First-principles data

When LaAu2Ge2 in I4/mmm is calculated with DFT-LDA, the cell length a is 4.388 angstrom and the c is 10.328 angstrom. Experimentally, it has a = 4.422, c = 10.45 Å (ThCr2Si2-type tetragonal, 300 K, powder XRD).
We ran DFT-LDA on spinel CuV2S4 and found that its cell length a is 9.521 angstrom. When CuV2S4 (Fd-3m) is measured, a = 9.824 Å (spinel).
We ran SCAN on rock-salt TmAs in Fm-3m and found that its cell length a is 5.696 angstrom. In the lab, it shows a = 5.711 Å (NaCl type).
We ran r2SCAN meta-GGA on Magnéli phase Ti4O7 and found that its cell length a is 5.617 angstrom, its cell parameter along the b axis is 6.885 angstrom, its c is 7.160 angstrom, its interaxial angle alpha is 63.62 °, its beta is 70.73 ° and its angle between the a and b axes is 75.08 °. Experiment gives it a = 5.593 Å (X-ray diffraction, on the paper's own axes).
When quartz-type GaAsO4 is calculated with optB88-vdW, the cell length a is 4.983 angstrom and the c is 11.532 angstrom. When it is measured, a = 4.997, c = 11.386 Å (experimental value quoted from Cambon et al.).
We ran optB86b-vdW on CaI2 in P-3m1 and found that its cell length a is 4.448 angstrom and its c is 6.958 angstrom. In experiments on it, a = 4.49 Å (CdI2 type).
We ran PBE0 on AuCu3-type UAl3 and found that its cell length a is 4.288 angstrom. When it is measured, a = 4.262 Å (L1_2).
When GdIr2 in Fd-3m is calculated with DFT-LDA, the cell length a is 7.460 angstrom. Measurements on GdIr2 (Fd-3m) find a = 7.55 Å (C15 Cu2Mg type).